DFT results

Li2ZrTeO6 (R3) | HSE06 | optical dielectric constant 3.75 | min. optical phonon freq. (Γ point) 153 1/cm | highest Γ-point phonon frequency including LO–TO splitting 853 1/cm
hexagonal KLiO4S | r2SCAN | optical dielectric constant 2.19 | wavenumber of the softest optical phonon 60 1/cm | highest Γ-point phonon frequency including LO–TO splitting 1201 1/cm | reciprocal effective permittivity for polarons (1/ε∞ − 1/ε0) 0.264
monoclinic O6P2Pb (C2) | r2SCAN | optical dielectric constant 2.77 | min. optical phonon freq. (Γ point) -11 1/cm | highest Γ-point phonon frequency including LO–TO splitting 1342 1/cm
KNbWO6 (Ima2) | HSE06 | optical dielectric constant 3.90 | min. optical phonon freq. (Γ point) -37 1/cm | highest Γ-point phonon frequency including LO–TO splitting 1001 1/cm | largest principal value of Z*(Nb) 10.89 e | maximum principal refractive index n_max 2.04
tetragonal O5V2 (P4/n) | r2SCAN | optical dielectric constant 5.63; vs measured: O5V2 (Pmmn): electronic permittivity 4
orthorhombic BaCs2F4 (Cmmm) | r2SCAN | optical dielectric constant 1.95 | wavenumber of the softest optical phonon 16 1/cm | frequency of the highest phonon mode 293 1/cm
rhombohedral BiI3 (R-3) | r2SCAN | optical dielectric constant 6.07; vs measured: electronic permittivity 7.1 (in the basal plane)
monoclinic BaO10Sc2Si3 (P21/m) | r2SCAN | optical dielectric constant 3.25 | min. optical phonon freq. (Γ point) 81 1/cm | highest Γ-point phonon frequency including LO–TO splitting 1099 1/cm | mean wavenumber of the polar vibrational modes 165 1/cm
CuIn3I4 (I-43m) | r2SCAN | optical dielectric constant 7.68
cubic BF6Na3 (Fm-3m) | r2SCAN | optical dielectric constant 1.94
LuZrF7 (P21) | r2SCAN | optical dielectric constant 2.27 | min. optical phonon freq. (Γ point) 29 1/cm | highest Γ-point phonon frequency including LO–TO splitting 643 1/cm
orthorhombic CdK2Sn4 (Imm2) | r2SCAN | optical dielectric constant 10.76